{"compound": "Ti3SnO8", "space_group": "Cmmm, No. 65", "system": "(100) surface", "method": "DFT-r2SCAN", "specific surface energy [J m⁻²]": 0.70}
{"compound": "K2LiSb", "space_group": "Cmcm, No. 63", "method": "DFT-HSE06", "calculated electronic band gap [eV]": 1.43}
{"compound": "TaAg2", "space_group": "P6/mmm", "method": "DFT-r2SCAN", "density ρ [g/cm3]": 12.90, "energy relative to the most stable decomposition products [meV/atom]": 369, "cohesive energy of the solid [eV per atom]": 4.18, "Fermi-level density of states [per eV per atom]": 0.23}
{"compound": "Mg4PtCu", "space_group": "I422, No. 97", "system": "compare: mixture", "method": "RPBE against the same mixture relaxed again", "ΔE_RPBE vs. competing-phase mixture [meV/atom]": 17}
{"compound": "LaCo4B", "space_group": "P6/mmm", "system": "(11-20) surface", "method": "DFT-r2SCAN", "specific surface energy [J m⁻²]": 1.78}
{"compound": "Fe5Ni7", "space_group": "C2/m, No. 12", "method": "PBEsol+DMFT at 600 K with a fixed double counting, paramagnetic", "DMFT gap in the paramagnetic phase [eV]": 0.0, "largest DMFT instantaneous on-site magnetic moment (z component) [Bohr magnetons]": 2.60, "largest PM-state long-lived site magnetic moment along one axis calculated with DMFT [Bohr magnetons]": 2.27}
{"compound": "FeB-type hafnium monosilicide", "method": "DFT-PBEsol", "density ρ [g/cm3]": 10.28, "energy relative to the most stable decomposition products [meV/atom]": -78, "Fermi-level density of states [per eV per atom]": 0.20, "lab value": "density = 10.27 g/cm³ (FeB type)"}
{"compound": "Y2Zr8O19", "space_group": "P-4m2", "method": "DFT-r2SCAN", "optical dielectric constant calculated with r2SCAN": 4.94}
{"compound": "Ge2SeS", "space_group": "P21/m, No. 11", "method": "DFT-HSE06", "calculated electronic band gap [eV]": 1.54, "lab value": "Ge2SeS (alloy, Pnma): band gap = 1.28 eV (optical absorption)"}
{"compound": "Mn2Pd3", "space_group": "I4/mmm, No. 139", "system": "(107) surface", "method": "DFT-r2SCAN", "specific surface energy [J m⁻²]": 1.61}
{"compound": "Fe3NiAs4", "space_group": "Pm, No. 6", "method": "DFT-r2SCAN", "mean atomic volume [A^3/atom]": 14.0}
{"compound": "Y3Ni6Ge2", "space_group": "Im-3m", "method": "DFT-r2SCAN", "wavenumber of the lowest optical phonon at the Γ point [cm^-1]": 12, "maximum zone-center phonon frequency without the nonanalytic correction [cm^-1]": 271}